{"compound": "Ti4Pd20AgAu11In4", "space_group": "No. 10", "method": "r²SCAN", "mean atomic volume [A^3/atom]": 16.1}
{"compound": "SrAg7FeV7F48", "space_group": "Cm", "method": "r2SCANh", "mean atomic volume [A^3/atom]": 15.0}
{"compound": "rock-salt SnTe", "space_group": "Fm-3m", "method": "HSEsol", "mean atomic volume [A^3/atom]": 31.0, "observed": "volume = 31.45 Å³/atom (diffraction)"}
{"compound": "Mg3Rh2Pd2Bi", "space_group": "No. 129", "method": "r²SCAN", "mean atomic volume [A^3/atom]": 18.0}